First-principles data

| Crystal | Space group | System | Method | Atomic volume [Å³ per atom] | expt. |
|---|---|---|---|---|---|
| CrMoV2 | #225 | -0.75% uniaxial strain along [110] | MACE-MPA-0 (machine-learned potential) | 13.5 | - |
| N4RuTiW2 | #164 | - | SevenNet-0 (machine-learned potential) | 10.3 | - |
| Hg2PbS2Te2Zn | #25 | - | DFT (r2SCAN) | 31.0 | - |
| cubic CZr2 | - | - | DFT (r2SCAN) | 17.5 | - |
| Au3Ag4 | Immm | - | DFT (r2SCAN) | 17.4 | - |
| ordered Al2Se1.5S1.5 | #8 | -0.5% uniaxial strain along [001] | PET-OMAD-S+D3(BJ) (machine-learned potential) | 19.9 | - |
| AlMgPt2 | #123 | - | r²SCAN+rVV10 | 14.8 | - |
| InAl3P2Sb2 | Cm | -1% biaxial strain in the (001) plane | hybrid DFT (HSE06) | 25.4 | - |
| BO2SeY | #36 | - | SevenNet-l3i5 (machine-learned potential) | 20.1 | - |
| Al5Nb3 | #42 | - | hybrid DFT (HSE06) | 16.7 | - |
| InO4Ta | #65 | +2% uniaxial strain along [100] | DFT (r2SCAN) | 12.6 | unstrained InO4Ta (P2/c): volume 11.98 Å³/atom (diffraction) |
| CsKCd2SPo2 | Cm | +1.2% biaxial strain in the (001) plane | r²SCANh | 37.8 | - |
| ordered Zr0.5Ti0.5O2 | #26 | - | PET-OMAD-S (machine-learned potential) | 18.4 | - |
| BrHN2Sr4 | #166 | - | TPSS | 22.3 | - |
| NbNiCuAl | P-6m2 | - | r²SCAN+SOC | 13.8 | - |
| In2Pd3W | #123 | - | PET-OMat-S (machine-learned potential) | 17.0 | - |
| CNb2 | #164 | +1.6% biaxial strain in the (10-10) plane | hybrid DFT (HSE06) | 14.2 | - |
| Hg3Te2Cl2 | I213 | - | MS1 | 31.6 | volume 29.01 Å³/atom (diffraction) |
| PtTi3 | #223 | - | HSEsol+SOC | 15.3 | volume 15.91 Å³/atom (diffraction) |
| CsCl-type CoFe | - | -3% biaxial strain in the (111) plane | DFT (LDA) | 10.2 | unstrained CoFe (Pm-3m): volume 11.66 Å³/atom (diffraction) |
| ordered Mg0.8Zn0.2Te | #160 | - | AM05 | 32.7 | - |
| Mg2ScWSO5 | P1 | - | DFT (r2SCAN) | 12.3 | - |
| AsCuSr | #194 | - | TM | 21.8 | - |
| AuNi | #129 | - | r²SCAN+rVV10 | 13.9 | - |
| Cd3Be2SSe4 | R3m | - | hybrid DFT (HSE06) | 23.3 | - |
| CaCdSn | P63mc | - | DFT (r2SCAN) | 26.5 | - |
| AgAlMg2Se4 | #121 | - | hybrid DFT (HSE06) | 25.5 | - |
| Al3Hf2Nb2 | #191 | - | PET-OMat-S (machine-learned potential) | 18.0 | - |
| As4Ge2HgMg | #82 | +2.4% uniaxial strain along [001] | PET-OMAD-S (machine-learned potential) | 25.0 | - |
| Ga2PtV | #123 | - | DFT (r2SCAN) | 14.3 | - |
| VMo | P4/nmm | 2 + 2 superlattice | PET-OMAD-S (machine-learned potential) | 14.1 | - |
| Li2MgSSe3Si | #1 | - | DFT (r2SCAN) | 22.9 | - |